First-principles data

We ran HSE on orthorhombic MgGeN2 [Pna21] (temperature: 300) and found that its c-axis κl at T = 300 K obtained by solving the BTE at the HSE06 level is 69.41 W/m-K.
We ran the bands' velocities (r2SCAN, with PBEsol's spin-orbit correction) on niobium tin carbide MAX phase [#194] and found that its bare plasma frequency from the r2SCAN functional, after any correction for spin-orbit effects is 5.44 eV.
When InAl7Sb8 [F-43m] (temperature: 300, mass of: Sb, mass: 74.9) is calculated with Boltzmann equation in r2SCAN+rVV10, with Sb's mass set to 74.9, the directionally averaged κL at 300 K from the r2SCAN phonon BTE with one element's mass altered is 27.78 W/m-K, the largest principal value of the r2SCAN BTE lattice thermal conductivity tensor at 300 K with the mass of one element artificially altered is 27.78 W/m-K, the κ_lat along the lowest-conductivity axis (T = 300 K, BTE, r²SCAN, mass of one atomic species changed) is 27.78 W/m-K, the κL,max/κL,min at 300 K (r²SCAN, BTE, mass of one element modified) is 1.00, the orientationally averaged lattice thermal conductivity κl at 300 K with monoisotopic elements and mass substitution on one species (Peierls–Boltzmann equation, r2SCAN) is 28.17 W/m-K and the average phonon linewidth-to-frequency ratio at 300 K from the r2SCAN Boltzmann transport equation with the mass of one element modified is 0.33 %.
We ran G0W0 with spin-orbit coupling on AlAsO₃ (aluminium arsenite) [#148] and found that its calculated Eg is 6.49 eV.
We ran r2SCAN+U on Sr₂Cu(AsO₄)₂ [#12] and found that its magnetization M is 0.00 μB per atom.
Experiment gives AlAsO4 (P3121) a bulk modulus of 36 GPa (low-quartz type, single crystal, single-crystal X-ray diffraction in diamond-anvil cell). We ran r2SCAN+rVV10 on AlAsO₄ (aluminum orthoarsenate) [#152] and found that its bulk modulus is 38 GPa.
When the (101̄) facet of Mo₃Al₈ [#12] is calculated with r²SCAN, the workfunction is 3.97 eV.
When SrTiN2 [P4/nmm] is calculated with BSE on r2SCAN, the linear dichroism in N K-edge XAS is 1.44 Mb and the energy of the first N K-edge peak below the conduction band minimum (BSE) is -1.1 eV.
We ran HSE on ordered Mg₀.₈Cd₀.₂S [#119] and found that its volume is 23.2 Å³ per atom.
When Sc₃TiPd₄ [#123] is calculated with r²SCAN, the volume is 17.4 Å³ per atom.
When Y₃Ag₂Ga₉ [#71] is calculated with r²SCAN, the bulk modulus is 83 GPa.
Experiment gives AgSbS2 (phase not stated) a formation enthalpy of -103 kJ/mol (298 K, EMF). We ran r2SCAN+rVV10 on monoclinic silver antimony disulfide [#15] and found that its ΔEf is -0.26 eV atom⁻¹.
We ran GGA-PBEsol on Y₅Se₇ [#12] and found that its ΔEf is -1.91 eV atom⁻¹.
When Ho3PS2 [Immm] is calculated with r²SCAN (remark: 4f moments left out), the magnetization M is 0.00 μB per atom.
We ran phonons alone in r2SCAN, at 300 K on Zr₁₂AgAl₃ [#123] and found that its r2SCAN electron mean free path at 300 K, including any spin-orbit correction is 2.1 nm and its ρph(300 K) from r2SCAN with any SOC correction is 90.46 μΩ·cm.
When Hf₃Pd₄ [#148] is calculated with r²SCAN, the volume is 17.6 Å³ per atom.
When Sr2GaGeP [P21/m] is calculated with phonons at Γ and the response to a field (r2SCAN), the static dielectric constant used in AMSET is 21.8 and the effective PO phonon energy ħω_PO is 21 meV.
When the (111) facet of ZnAl₅O₈ [#216] is calculated with GGA-PBEsol, the surface formation energy is 0.17 J/m².
When the (100) surface of GaTa3O9 [Pmc21] is calculated with r²SCAN, the E_vac − E_VBM is 7.71 eV.
We ran r²SCAN on the (001) facet of La₂MnO₂Se₂ [#36] and found that its surface formation energy is 0.60 J/m².
We ran r2SCAN with spin-orbit coupling on Bi3W2SbO12 [P1] (temperature: 900, doping: 19) and found that its m*_cond (10¹⁹ electrons/cm³, 900 K) is 1.26 mₑ, its power factor S²σ at optimal electron doping at 900 K for a relaxation time of 10 fs is 20.7 μW/(cm K²), its n-type PF_max (best axis, 900 K, τ = 10 fs) is 40.3 μW/(cm K²), its hole conductivity effective mass at 900 K and a carrier concentration of 10¹⁹ cm⁻³ is 8.22 mₑ, its p-type PF_max (900 K, τ = 10 fs) is 6.5 μW/(cm K²) and its p-type PF_max (best axis, 900 K, τ = 10 fs) is 14.3 μW/(cm K²).
When the (01-18) surface of HgCdTe2 [R3m] is calculated with r²SCAN, the surface formation energy is 0.21 J/m².
When Zr₁₀NiSnSb₄ [#97] is calculated with r²SCAN, the mass per unit volume is 7.58 g/cm^3, the formation energy ΔEcp relative to the most competing phases is 22 meV/atom, the cohesion energy is 5.37 eV atom⁻¹ and the electronic DOS g(EF) is 0.67 per eV per atom.
We ran r²SCAN on G-lanthanum pyrosilicate [#14] and found that its magnetization M is 0.00 μB per atom.